Computed values

formula  space group  system  functional  remark  result  measured
tetragonal cesium indium chloride CsInCl4  P42/nmc, no. 137  -1.5% biaxial strain in the (001) plane  PBEsol  doubtful  hole effective mass (harmonic mean over directions) 1.764 m_0  -
hexagonal sodium telluride Na2Te  P63/mmc, no. 194  -  PBE  -  a-axis lattice constant 5.231 Å; lattice parameter c 7.174 Å; calculated density 3.392 g/cc; mean nearest-neighbour distance 3.184 Å; shortest distance between sodium and a neighbouring atom 3.020 Å  Na2Te (fluorite, Fm-3m): density 2.93 g/cm³ (X-ray)
monoclinic magnesium zinc oxide MgZnO2  Pm, no. 6  -0.75% biaxial strain in the (001) plane  PBE  -  electron effective mass m* 0.27 m_0  -
cubic ZrBaO3  -  -  r2SCAN  -  mean atomic volume 14.9 A^3/atom  volume 14.73 Å³/atom (diffraction)
TaSiC2  P63mc  -  optB88-vdW  -  N(E) within ~0.2 eV of EF 0.352 states/eV per atom  -
sulphotsumoite (Bi3Te2S)  -  -  PBE+D3(BJ)  -  mean atomic volume 31.2 A^3/atom  -
orthorhombic iron tin germanide Fe4SnGe7  Amm2, no. 38  +1% biaxial strain in the (100) plane  PBEsol  -  a-axis lattice constant 4.906 Å; cell parameter along the b axis 8.482 Å; lattice parameter c 8.401 Å; calculated density 8.081 g/cc; mean nearest-neighbour distance 2.509 Å; shortest Sn–X distance (X in the first shell) 2.633 Å  -
cubic gold indium sulfide AuIn5S8  F-43m, no. 216  -  PET-MAD-S 1.6 (machine-learned potential)  -  incompressibility 73 GPa  -
Bi-IV  Cmce  +1% biaxial strain in the (001) plane, other dimensions held  PBE  -  computed bandgap 0.00 eV  Bi (phase not stated): band gap 0.8 eV (monolayer, planar honeycomb bonded to SiC(0001), topologically nontrivial gap)
rock-salt VO  Fm-3m  -  r2SCAN+rVV10  -  N(E) within ~0.2 eV of EF 1.155 states/eV per atom; average electron speed at the Fermi level 4.240 10⁵ m/s  -
beta-Ge3N4  P63/m  started as P63  PET-OMAD-S (machine-learned potential)  -  formation enthalpy -0.20 eV per atom  Ge3N4 (phase not stated): formation enthalpy -61.9 kJ/mol, or -0.0917 eV/atom (298 K)
hexagonal WMoS2Se2  P-6m2, no. 187  -  PBE+D3(BJ)  -  electron effective mass m* 0.64 m_0  -